Computed values

Calculations on V2PdAuS4 (P312) (+1% uniaxial strain along [0001]) with r2SCAN meta-GGA yield a strain averaged over the two transverse directions of -0.340 %.

Calculations on GeSiO4 (Fdd2) (+1.5% uniaxial strain along [001]) with r2SCAN meta-GGA yield a volume per atom of 15 Å^3/atom.

Calculations on BNH5Br (Cmc21) (on the lattice of BNH5Cl) with HSE06+D3 yield a theoretical band-gap energy of 6.6 eV.

Calculations on triclinic C6H8Al2O4 (No. 2) (under uniaxial strain of +1% in the [001] direction) with rVV10 yield a longest H–neighbour distance in the first coordination sphere of 1.097 angstrom and a strain averaged over the two transverse directions of -0.350 %.

Calculations on Ti2VSSe5 (P3m1) (+3% shear strain between [11-20] and [1-100]) with rev-vdW-DF2 yield a density of states within about 0.2 eV of the Fermi energy of 0.411 states/eV per atom, a degree of spin polarisation around EF of 27.66 %, a largest local spin magnetic moment μ_spin of 1.084 μ_B, a strain energy Es of 2.302 meV/atom and a shearing stress (τ) of 1.245 GPa.

Calculations on tetragonal Zr4Co3NiSi4 (No. 121) (+1.5% (001) biaxial strain, out-of-plane dimension fixed) with DFT (PBEsol) yield a density of states within about 0.4 eV of the Fermi energy of 1.154 states/eV per atom, a strain energy Es of 7.397 meV/atom and a direction-averaged in-plane stress σip (positive for tension) of 5.027 GPa.

Calculations on orthorhombic Cr5PtPdNi3 (No. 38) with PET-OMat-S (machine-learned potential) yield a VRH shear modulus G of 105.1 GPa, an isotropic Young's modulus in the Voigt–Reuss–Hill (VRH) scheme of 271.7 GPa, a Voigt-Reuss-Hill Poisson ratio ν_VRH of 0.292, a longitudinal sound velocity vl (polycrystalline) of 5.923 km/s, a polycrystalline shear wave velocity of 3.208 km/s and a Debye temperature from elastic constants of 465.6 K.

Experimentally, TiCr2 (Fd-3m) has a = 6.91 Å (C15). With r2SCAN meta-GGA, we obtain for alpha-TiCr2 a cell length a of 6.808 angstrom, a mass density of 6.394 g/cm^3, a mean NN distance of 2.545 angstrom, a min. Ti–1NN distance of 2.822 angstrom and a longest Ti–neighbour distance in the first coordination sphere of 2.948 angstrom.

Calculations on ReIr3 (P63/mmc) with DFT (PBEsol) (remark: doubtful) yield a density of states within about 0.2 eV of the Fermi energy of 0.783 states/eV per atom.

Calculations on trigonal Pb6IrO (No. 162) with r2SCAN+rVV10 yield a density of states within about 0.2 eV of the Fermi energy of 0.570 states/eV per atom.

Calculations on monoclinic YLuH2O2S2 (No. 6) (+2.4% isotropic strain within the (001) plane) with TASK (remark: doubtful) yield a refractive index at 193 nm of 2.454.

With r2SCAN meta-GGA, we obtain for orthorhombic SrCu2O3 (No. 59) (+1.6% (010) biaxial strain, out-of-plane dimension fixed) a density of states within about 0.4 eV of the Fermi energy of 0.298 states/eV per atom.

With MACE-MPA-0 (machine-learned potential), we obtain for monoclinic ordered HfSn0.5Si0.5O4 (No. 10) a lowest optical-branch frequency at the BZ center (negative for an imaginary mode) of -216.2 cm-1.

With HSE06 hybrid DFT, we obtain for tetragonal Ta2Cr (No. 139) (under uniaxial strain of -0.5% in the [110] direction) a volume per atom of 16 Å^3/atom.

When unstrained AuCuZn2 (Fm-3m) is measured, the volume is 14.26 Å³/atom (diffraction). With HSEsol, we obtain for orthorhombic AuCuZn2 (No. 59) (-1.6% isotropic strain within the (001) plane) a volume per atom of 14 Å^3/atom.

With PBEsol+DMFT, we obtain for TaRh2Al5 (I4/mmm) a largest persistent d-electron local moment in the paramagnet of 0.018 μ_B, a largest equal-time local magnetic moment of any d shell of 1.099 μ_B and a quasiparticle mass enhancement 1/Z of 1.045.